We ran PBEsol on hcp Ni (P63/mmc) (-1.5% biaxial strain in the (0001) plane) and found that its lattice constant a is 2.410 Å, its lattice constant c is 4.057 Å, its density is 9.552 g/cm³, its mean distance to the nearest neighbour is 2.410 Å, its shortest distance from Ni to its first shell of neighbours is 2.410 Å and its longest distance from Ni to its first shell of neighbours is 2.460 Å. In the lab, unstrained Ni (Fm-3m) shows a density of 8906 kg/m³ (293 K, 99.9% pure). In the lab, unstrained Ni (α, hcp, P63/mmc) shows a = 2.5, c = 4.09 Å.

We ran r²SCAN on NbSiC2 (P3m1) (-1% biaxial strain parallel to (0001)) and found that its lattice constant a is 3.191 Å, its lattice constant c is 11.00 Å, its density is 4.964 g/cm³, its mean distance to the nearest neighbour is 1.960 Å, its shortest distance from C to its first shell of neighbours is 1.872 Å and its longest distance from C to its first shell of neighbours is 2.178 Å.

We ran PBE on Ag2PdSn (Pm) (-2% biaxial strain in the (001) plane) and found that its lattice constant a is 5.116 Å, its lattice constant b is 4.653 Å, its lattice constant c is 6.059 Å, its density is 10.15 g/cm³, its mean distance to the nearest neighbour is 2.866 Å and its shortest distance from Pd to its first shell of neighbours is 2.842 Å.

When lanthanum copper oxytelluride (P4/nmm) is calculated with PBE, the lattice constant a is 4.189 Å, the lattice constant c is 9.427 Å, the density is 6.946 g/cm³ and the mean distance to the nearest neighbour is 2.537 Å. When it is measured, a = 4.178 Å (single crystal, 153 K, single-crystal X-ray diffraction).